{"compound": "orthorhombic GaNb6Ca", "space_group": "Cmcm", "method": "r2SCAN meta-GGA", "D_calc [g/cm³]": 6.75, "energy relative to the most stable decomposition products [meV atom⁻¹]": 43, "energy of cohesion [eV atom⁻¹]": 5.54, "Fermi-level density of states [per eV per atom]": 1.19}
{"compound": "orthorhombic GaTh2P", "space_group": "Cmcm", "method": "r2SCAN meta-GGA", "theoretical band gap [eV]": 0.00}
{"compound": "orthorhombic SnAgCu2", "space_group": "Pmmn", "method": "r2SCAN meta-GGA", "shear modulus G [GPa]": 33.7, "Young modulus [GPa]": 91.7}
{"compound": "trigonal SnBaGe(10-12) surface", "space_group": "P-3m1", "method": "r2SCAN meta-GGA", "work function φ [eV]": 3.24}
{"compound": "rhombohedral Al3Os5Hf2", "space_group": "R-3m", "system": "nonmagnetic calculation", "method": "r2SCAN meta-GGA", "D_calc [g/cm³]": 15.34, "energy of cohesion [eV atom⁻¹]": 6.95, "Fermi-level density of states [per eV per atom]": 0.573}
{"compound": "B1 scandium monoarsenide", "system": "reaction: uptake_N2", "method": "the RPA on a reaction (on r2SCAN's orbitals)", "energy released by reactive uptake of N2 in the random-phase approximation [eV per molecule]": 2.48}
{"compound": "MoO3", "space_group": "R-3c", "method": "r2SCAN meta-GGA", "D_calc [g/cm³]": 4.70, "energy of cohesion [eV atom⁻¹]": 5.50, "expt.": "MoO3 (molybdite, orthorhombic, Pnma): density 4.692 g/cm³ (294 K); MoO3 (orthorhombic, Pnma): cohesive energy 2136 kJ/mol (atomization energy at 0 K)"}
{"compound": "rhombohedral Sn2Al3Nb15", "space_group": "R32", "method": "r2SCAN meta-GGA", "D_calc [g/cm³]": 7.92, "energy relative to the most stable decomposition products [meV atom⁻¹]": 23, "energy of cohesion [eV atom⁻¹]": 5.91, "Fermi-level density of states [per eV per atom]": 1.45}
{"compound": "triclinic Au2Fe2CuF14", "space_group": "P-1", "method": "r2SCAN+rVV10", "net magnetic moment μ [μB/atom]": 0.00}
{"compound": "TiO2", "space_group": "P-31m", "system": "no spin", "method": "r2SCAN+U", "theoretical E_g^dir [eV]": 2.55, "expt.": "TiO2 (anatase, I41/amd): smallest direct gap 3.98 eV (experiment quoted from earlier work)"}
{"compound": "triclinic Au3SbSe4", "space_group": "P-1", "method": "r2SCAN+rVV10", "V/N [Å³ per atom]": 24.5}
{"compound": "cubic ZnCo2Ta", "space_group": "Fm-3m", "method": "r2SCAN meta-GGA", "B_0 [GPa]": 194}
{"compound": "orthorhombic Cu3SF", "space_group": "P212121", "method": "PET-MAD, harmonic, on a structure that the potential relaxed and DFT didn't", "lowest Γ-point optical phonon frequency from a machine-learned potential (negative if imaginary) [cm-1]": 38, "maximum phonon frequency at Γ from a machine-learned interatomic potential (no NAC) [cm-1]": 384, "lowest cell-doubling zone-boundary phonon frequency (MLIP, imaginary modes shown as negative) [cm-1]": 33, "frequency of the most unstable phonon mode with a machine-learned interatomic potential (negative, or 0 if all modes are stable) [cm-1]": 0, "maximum phonon frequency (machine-learning potential) [cm-1]": 391, "average phonon frequency from a machine-learning interatomic potential [cm-1]": 175}
{"compound": "orthorhombic MgNa2S2", "space_group": "Ibam", "method": "HSE06 hybrid DFT", "remark": "the crystal is unstable", "voltage window width ΔV (vs. Na) [V]": 1.17}
{"compound": "monoclinic Zn2MgSe3", "space_group": "Cc", "method": "r2SCAN meta-GGA", "B_0 [GPa]": 59}
{"compound": "triclinic RuAg2CO2F6", "space_group": "P-1", "method": "HSEsol", "theoretical E_g^dir [eV]": 2.34, "D_calc [g/cm³]": 3.83}
{"compound": "defect chalcopyrite ZnGa2S4", "space_group": "I-4", "method": "the RPA on two polymorphs", "random-phase approximation (RPA) correction to the energy with respect to the initial structure [meV atom⁻¹]": 0.0, "energy with respect to the starting phase in the random-phase approximation [meV atom⁻¹]": 0.0}
{"compound": "hexagonal Cr5B4", "space_group": "P6/mmm", "method": "r2SCAN meta-GGA", "highest magnetic moment on any atom [μ_B]": 1.71, "saturation magnetisation μ_0M_s [T]": 0.29, "Fermi-level spin polarization magnitude [%]": 5, "energy change from FM to the most stable non-FM ordering [meV per magnetic atom]": 54}
{"compound": "cubic PdNi3H", "space_group": "Pm-3m", "method": "DFT (PBEsol)", "B_0 [GPa]": 220}
{"compound": "LiGaTe2", "space_group": "I-42d", "method": "r2SCANh", "theoretical band gap [eV]": 1.62, "expt.": "LiGaTe2 (chalcopyrite, I-42d): band gap 2.41 eV (single crystal, 298 K)"}
{"compound": "monoclinic CoSbO3", "space_group": "P21", "method": "r2SCAN+U+rVV10", "formation enthalpy [eV atom⁻¹]": -1.37}
{"compound": "orthorhombic Mn3W", "space_group": "Cmcm", "system": "nonmagnetic calculation", "method": "r2SCAN meta-GGA", "V/N [Å³ per atom]": 12.0}
{"compound": "tulameenite (CuPt2Fe)", "system": "(1 0 2)-oriented surface", "method": "r2SCAN meta-GGA", "γ_surf [J/m²]": 1.78}
{"compound": "B2 nickel monoaluminide", "space_group": "Pm-3m", "method": "DFT (PBEsol)", "D_calc [g/cm³]": 6.07, "Fermi-level density of states [per eV per atom]": 0.40, "expt.": "density 6.05 g/cm³"}
{"compound": "triclinic In2Ge2Te5", "space_group": "P1", "method": "r2SCAN+rVV10", "D_calc [g/cm³]": 5.85, "energy relative to the most stable decomposition products [meV atom⁻¹]": 36, "energy of cohesion [eV atom⁻¹]": 3.12, "Fermi-level density of states [per eV per atom]": 0.07}
{"compound": "triclinic NbMg3O5", "space_group": "P1", "system": "nonmagnetic calculation", "method": "r2SCAN meta-GGA", "D_calc [g/cm³]": 4.37, "energy of cohesion [eV atom⁻¹]": 5.75}
{"compound": "CaReO3", "space_group": "R-3c", "method": "r2SCAN meta-GGA", "theoretical band gap [eV]": 1.46}
{"compound": "triclinic Ni2O(SO4)2·9H2O", "space_group": "P1", "method": "HSE06+D3", "formation enthalpy [eV atom⁻¹]": -1.15}
{"compound": "tetragonal Mo2Ta2C3", "space_group": "P4/nmm", "method": "r2SCAN meta-GGA", "D_calc [g/cm³]": 12.03, "energy of cohesion [eV atom⁻¹]": 7.54, "Fermi-level density of states [per eV per atom]": 0.35}
{"compound": "orthorhombic V2IrO5", "space_group": "Pmn21", "method": "r2SCAN+U", "D_calc [g/cm³]": 7.49, "energy relative to the most stable decomposition products [meV atom⁻¹]": 59, "Fermi-level density of states [per eV per atom]": 0.17}
{"compound": "monoclinic ScSb3S6", "space_group": "P21/m", "method": "r2SCAN meta-GGA", "net magnetic moment μ [μB/atom]": 0.00}
{"compound": "monoclinic GaAuSiO5", "space_group": "C2/m", "method": "r2SCAN meta-GGA", "formation enthalpy [eV atom⁻¹]": -1.77}